Computed values

Task: estimate the MACE-MPA-0 (machine-learned potential) result for YScSi₂O₇ (C2/m, monoclinic) (C2 order with 67% unlike pairs).
Answer: S-wave velocity of the polycrystalline material 4.140 km s⁻¹ and ΘD (elastic) 592.8 K

Task: estimate the DFT (PBEsol) result for rock salt LaAs (Fm-3m, cubic) (+0.5% uniaxial strain along [111]) (remark: without LO-TO splitting).
Answer: highest-frequency Γ mode without LO–TO splitting 131 cm^-1

Q: What does DFT (PBEsol) give for ordered Sn₀.₅Ge₀.₅O₂ (I4₁/a, tetragonal)?
A: The volumetric mass density is 6.799 g/cm3, the mean nearest-neighbor separation is 1.839 Å, the lattice parameter a is 4.825 Å, the lattice parameter c is 10.71 Å and the mean distance between the tin site and the 8 closest atoms is 2.199 Å.

Q: What does MACE-MPA-0+D3(BJ) (machine-learned potential) give for La₅YO₉ (P3m1, trigonal) (+2.4% biaxial strain in the (0001) plane)?
A: The atomic volume is 15.9 Å³ per atom.

Task: estimate the WC result for Co (Fm-3m) (+1.5% uniaxial strain along [111]).
Answer: net magnetization 1.67 μ_B/atom
In the lab, unstrained Co (fcc, Fm-3m) shows a saturation moment per atom of 1.7 μB (bulk phase value).

Q: What does DFT (PBE) give for Ba₂Sb (Pnma, orthorhombic)?
A: The calculated bandgap energy is 0.00 eV.

Task: estimate the DFT (PBE) result for pyrite-type ZnSe2 (Pa-3).
Answer: lattice parameter a 6.363 Å, volumetric mass density 5.758 g/cm3 and mean nearest-neighbor separation 2.488 Å
Experiment gives ZnSe2 (Pa-3) a = 6.293 Å.

Task: estimate the GLLB-SC result for MgPbS₂ (Pmmn, orthorhombic).
Answer: electron effective mass m* 0.32 m_e

Task: estimate the PET-OMat-S (machine-learned potential) result for Ga4PAs3 (Pc) (+1% biaxial strain in the (010) plane).
Answer: atomic volume 23.4 Å³ per atom

Task: estimate the LDA (VWN) result for anatase TiO₂ (I4₁/amd, tetragonal).
Answer: hole effective mass (harmonic mean over directions) 1.360 m_e
As measured, TiO2 (I41/amd) has a hole mass of 0.8 m_e (anatase, 298 K).

Q: What does DFT (r2SCAN) give for Sc2GaAlO6 (P-6m2) (+1.6% uniaxial strain along [0001], other dimensions held)?
A: The calculated bandgap energy is 3.69 eV.

Task: estimate the DFT (r2SCAN) result for breithauptite (NiSb) (+2% uniaxial strain along [0001]).
Answer: lattice parameter a 3.905 Å, lattice parameter c 5.233 Å, volumetric mass density 8.671 g/cm3, mean nearest-neighbor separation 2.607 Å, minimum first-shell coordination distance d_min of Sb 2.607 Å and longest Sb bond length in the first coordination shell 2.607 Å
As measured, unstrained NiSb (NiAs type, P63/mmc) has a = 3.942, c = 5.155 Å. As measured, unstrained NiSb (hexagonal, P63/mmc) has a density of 8.74 g/cm³ (298 K).

Task: estimate the rev-vdW-DF2 result for ordered Sc₀.₅In₀.₅N (Pna2₁, orthorhombic) (remark: doubtful).
Answer: hole effective mass (harmonic mean over directions) 2.704 m_e

Task: estimate the MACE-MPA-0 (machine-learned potential) result for MnZnTe₂ (Cm, monoclinic).
Answer: formation energy per atom -0.32 eV per atom

Q: What does DFT (PBE) give for Ti6AlSiC4 (P-6m2) (+3% biaxial strain in the (0001) plane) (remark: doubtful: the average over energy may be far from the value at the Fermi level itself, and can even change the other way)?
A: The DOS near EF (about ±0.4 eV) is 0.323 states/eV per atom.

Q: What does revTPSS give for YNbSe₄ (P-4m2, tetragonal) (remark: doubtful)?
A: The DOS near EF (about ±0.2 eV) is 0.226 states/eV per atom.